Simulation summary

- ordered Ge1.5Si1.5N4 in C2, -1% isotropic strain within the (010) plane: LDA electron band mass 0.42 mₑ
- N2NbZr in P3m1: r²SCAN lattice parameter a 3.179 Å, c-axis length 15.58 Å, density 7.750 g/cm^3, nearest-neighbor distance averaged over all atoms 2.239 Å
- HfO5W in C2, +1.2% isotropic strain within the (100) plane: r²SCAN (remark: doubtful) harmonic average of the effective mass of holes over crystal directions 3.174 mₑ
- CrS3Sb, freestanding sheet, in-plane ε_xx = ε_yy = +2.4%: LDA (remark: doubtful) workfunction 5.17 eV
- M'-type O4TaY: PBEsol harmonic average of the effective mass of holes over crystal directions 1.971 mₑ
- ordered MgSn0.5Si0.5N2 in I-4, +1.5% strain along the [100] axis, no transverse cell relaxation: LDA lowest zone-center optical phonon frequency (negative if imaginary) 229.8 cm^-1
- AlBi2FeO6 in R3, +3% isotropic strain within the (0001) plane: r²SCAN (remark: not the ground state) ε_⊥ (normal to the (0001) plane) -1.181 %
- MoReTe4, freestanding sheet: LDA workfunction 4.67 eV
- AsBrW in P-6m2: RPBE calculated bandgap energy 0.00 eV
- ordered Sn0.25Ge0.75S0.25Se0.75 in Pmm2, +0.75% uniaxial strain parallel to [001]: PBEsol lattice parameter a 3.917 Å, b-axis length 5.636 Å, c-axis length 8.125 Å, density 5.606 g/cm^3, nearest-neighbor distance averaged over all atoms 2.666 Å, minimum first-shell coordination distance d_min of Se 2.630 Å
- O3Sc2 in R-3c: revTPSS calculated direct band gap 4.514 eV; vs lab value: O3Sc2 (Ia-3): band gap = 6.0 eV (approximate)
- CoFe in Cmmm: SCAN volume 11.2 Å^3/atom; vs lab value: CoFe (Pm-3m): volume = 11.66 Å³/atom (diffraction)